DFT (PBEsol) run on Sn13C (tin carbide) (No. 119), 4 GPa finished: volume = 29.4 Å³ per atom
DFT (LDA) run on CeCo3B2 (cerium cobalt boride) (No. 191) finished: density of states within about 0.2 eV of the Fermi level = 0.548 states/eV per atom
rVV10 run on germanium(IV) bromide (No. 121), 6 GPa finished: volume = 25.9 Å³ per atom; vs experimental value: GeBr4 (P21/c) at ambient pressure: volume = 34.68 Å³/atom (93 K, diffraction)
WC run on SrNbF6 (strontium niobium fluoride) (No. 225) (remark: doubtful: the average over energy may be far from the value at the Fermi level itself, and can even change the other way) finished: density of states within about 0.2 eV of the Fermi level = 1.782 states/eV per atom
PBEsol+DMFT run on iron monotelluride (No. 194) finished: largest lasting moment of a d shell in the paramagnet = 2.127 μB, largest instantaneous moment of a d shell = 2.504 μB
r2SCAN+SOC run on intermetallic LaHf (No. 221) finished: formation energy = 0.43 eV per atom
v2-sregTM run on Co5Si3 (cobalt silicide) (No. 65), cell parameters taken from Co5Ge3 finished: theoretical band gap = 0.00 eV
HISS run on Mg3RuPd2InGe2 (No. 38) finished: density of states within about 0.2 eV of the Fermi level = 0.328 states/eV per atom